formula	symmetry	system	functional	remark	net spin moment [μB per atom]	experimental value
intermetallic Ag₂CoAl₃	P4/mmm	-	r2SCAN+rVV10	-	0.1	-
intermetallic Sc₄HfTiIn₆	I4/mmm	-	N12	-	0.0	-
intermetallic Mn₂CoAl	F4̄3m	(110) plane strained biaxially by +1.5%	GGA-PBEsol	doubtful	0.5	unstrained Mn2CoAl (F-43m): saturation moment per atom 0.5 μB (polycrystal, 5 K, SQUID magnetometry)
Ba2CrNbO6	Fm-3m	-	r2SCAN meta-GGA	not the ground state	0.3	-
KMnSe₂ (potassium manganese selenide)	I4̄m2	-	GGA-PBEsol	-	1.0	-
Co2FeSi	Fm-3m	-1.2% uniaxial strain along [001]	LAK	-	1.5	unstrained Co2FeSi (L2_1 Heusler, Fm-3m): saturation moment per atom 1.492 μB (5 K, SQUID magnetometry)
HfVS₂Se₂	P2/m	-	optB88-vdW+SOC	-	0.2	-
intermetallic CoPdAgIn	Pmmm	[001], [010] shear strain component = +3%	AM05+SOC	-	0.3	-
FeVO₄ (iron vanadium oxide)	F222	using the FeNbO₄ cell parameters	rev-vdW-DF2	-	0.0	-
TiPd₅Si₄ (titanium palladium silicide)	P4/mmm	-	HSEsol	-	0.1	-
intermetallic MnIr₂Al	Fm3̄m	using the MnCo₂Al cell parameters	vdW-DF2	-	1.0	-
intermetallic Sc₃Zr₂TiCo₆	Cmmm	(001) biaxial strain, ε_∥ = +2.4%, ε_⊥ = 0	GGA-PBEsol	-	0.2	-
Fe6ZnSi	P4/mmm	-	rMS-RPBEl	-	1.7	-
intermetallic Co₄CuAgAl₂	Cmmm	(001) plane strained biaxially by +1.5%	HISS	doubtful: the run may have ended in a false, metastable or unconverged electronic or spin state	0.9	-
intermetallic Fe₇Ni	Im3̄m	-	GGA-PBEsol	-	2.1	-
MnZn₂CoSe₄ (manganese zinc cobalt selenide)	P4̄2m	-	revTPSS	-	1.0	-